Calculated properties

Compound; Symmetry; System; measured; Theory; Remark; Result
BeCdSi2P4; I-4; -; -; DFT (r2SCAN); -; atomic volume 18.9 Å³ per atom
CaLaPt; P4/mmm; -; -; DFT (r2SCAN); -; "ρ 6.22 g/cm³; decomposition energy ΔE_d (compound minus competing phases) 8 meV per atom; cohesive energy 4.78 eV per atom; density of states at the Fermi energy 0.69 per eV per atom"
kononovite (NaMg(SO4)F); -; -; -; DFT (r2SCAN); -; "ρ 2.95 g/cm³; decomposition energy ΔE_d (compound minus competing phases) -13 meV per atom; cohesive energy 4.64 eV per atom"
Ti4P3; I-43d; -; density = 4.615 g/cm³ (X-ray); DFT (r2SCAN); -; "ρ 4.64 g/cm³; decomposition energy ΔE_d (compound minus competing phases) 39 meV per atom; cohesive energy 5.37 eV per atom; density of states at the Fermi energy 0.62 per eV per atom"
La5B4N9; Pbcm; (010) surface; -; DFT (r2SCAN); -; IP 3.18 eV
Hg3TeS2; C2; -; -; r2SCAN+rVV10; -; K_0 23 GPa
Mn3Fe2; R-3m; (10-17) surface; -; DFT (r2SCAN); -; WF 3.90 eV
ordered Hg0.8Cd0.2Te0.2S0.8; I-4m2; -; -; r2SCAN+rVV10; -; "ρ 7.16 g/cm³; decomposition energy ΔE_d (compound minus competing phases) 45 meV per atom; cohesive energy 2.20 eV per atom; density of states at the Fermi energy 0.01 per eV per atom"
Ag2BeSnTe4; I-4; -; -; DFT (r2SCAN); -; net magnetic moment μ 0.00 μB/atom
half-Heusler MgNiBi; F-43m; -; -; DFT (r2SCAN); +1.05 eV on another face; hydrogen adsorption energy minus sulfur adsorption energy with the r2SCAN meta-GGA functional 1.68 eV
Ni15RhSi8O32; P-1; -; -; hybrid DFT (HSE06); -; ρ 5.44 g/cm³
LaNb2O6; P-1; -; -; DFT (r2SCAN); -; E_f -3.17 eV per atom
In2GeTe; I-42d; V_Te^0 defect; -; DFT (r2SCAN); -; vacancy-induced Δμ_tot 0.00 μ_B
Sb2SiTe4; R-3m; -; -; r2SCAN+rVV10; -; net magnetic moment μ 0.00 μB/atom
Sr2Pd2Si; C2/c; -; -; r2SCAN+rVV10; -; net magnetic moment μ 0.00 μB/atom
TiVGeC; P-3m1; (10-10) surface; -; BEEF-vdW, on RPBE's structures; -; "energy of adsorption E_ad of hydrogen at the BEEF-vdW level 0.28 eV; OH adsorption energy (BEEF-vdW) -0.98 eV; BEEF-vdW adsorption energy of H relative to that of OH 1.27 eV"
LaBiSe3; Pnma; -; -; r2SCAN+rVV10; -; "shear modulus of elasticity 24 GPa; elastic modulus (E) 63 GPa"
Mg32Nb15VO72; P3; -; -; DFT (r2SCAN); -; net magnetic moment μ 0.00 μB/atom
AlGePo; R-3m; -; -; r2SCAN+rVV10; -; E_f -0.17 eV per atom
NiAl7Ru8O32; P-1; -; -; DFT (r2SCAN); -; K_0 229 GPa
Y12Pd5In; Immm; -; -; DFT (r2SCAN); -; "shear modulus of elasticity 27 GPa; elastic modulus (E) 70 GPa"
Li3Sc(BO3)2; P21/c; -; -; hybrid DFT (HSE06); -; calculated energy gap 6.70 eV
AgInMo2O8; C2; (061) surface; -; DFT (r2SCAN); -; surface energy 0.48 J/m²
HoNbB4; Pbam; -; -; DFT (r2SCAN); -; atomic volume 10.9 Å³ per atom
chalcopyrite copper indium telluride; -; (110) surface; -; r2SCAN+rVV10; -; surface energy 0.47 J/m²
laurite (ruthenium disulfide); -; -; -; r2SCAN, without spin-orbit coupling, averaged at 300 K, over all directions; -; average hole effective mass 1.82 m_e
Gd3GaN; Pm-3m; -; -; DFT (r2SCAN); -; "shear modulus of elasticity 61 GPa; elastic modulus (E) 149 GPa"
KTbGeS4; P2_1; -; volume = 25.19 Å³/atom (298 K, diffraction); DFT (r2SCAN); -; atomic volume 25.7 Å³ per atom
Zr6In2N; Fm-3m; (111) surface; -; DFT (r2SCAN); -; WF 4.01 eV
Zn2SiO4-III; Pnma; -; -; DFT (r2SCAN); -; high-frequency dielectric constant ε_∞ (r2SCAN) 3.00
Lu2IrIn; P4/mmm; -; -; DFT (r2SCAN); -; E_f -0.80 eV per atom
ordered Mg0.75Zn0.25Se; Pmn2_1; -; -; the study of doping limits (r2SCAN+rVV10, against HSE06's band edges); -; "p-type pinning energy relative to the VBM 0.17 eV; n-type Fermi-level pinning position below the conduction band edge 0.04 eV"